Formula  Symmetry  Case  Method  Calculated band gap [eV]  lab value
B2 RuAl  Pm-3m  -4.5% uniaxial strain along [111], other dimensions held  GGA-PBEsol  0.00  unstrained RuAl (Pm-3m): band gap 0 eV (metallic, no gap)
Pb3CdTe4  Pmmm  -  AM05  0.00  -
trigonal AlIn₂P₂As  #156  +1% equibiaxial strain in (0001), other strain components zero  HSE  1.70  -
B2 AlPd  -  +1.2% biaxial strain parallel to (001)  r2SCAN+rVV10  0.00  -
Sr4Zr3PbO12  P-1  -  HSE  3.89  -
rock-salt CsBr  -  -  SCAN+rVV10  4.84  CsBr (Pm-3m): band gap 7.18 eV
monoclinic Cu₂ThK₂S₄  #12  +1% biaxial strain parallel to (100)  GGA-PBEsol  1.04  unstrained Cu2ThK2S4 (C2/m): optical gap 2.17 eV (at an unstated temperature, by optical spectroscopy)
rhombohedral P₂O₃  #160  -  HSEsol  5.36  -
tetragonal SnIn₂AgAu₂  #115  -0.75% biaxial strain parallel to (001)  GGA-PBEsol  0.00  -
Ga7P3As3Sb  R3m  +2.4% uniaxial strain along [0001]  OFR2  0.00  -
wurtzite BP  -  +3% [112̄0] uniaxial strain  HSE  1.43  unstrained BP (adamantine, F-43m): band gap 2.0 eV (300 K)
hexagonal Rh₃BaB₂  #191  -2% biaxial strain parallel to (0001)  GGA-PBEsol  0.00  -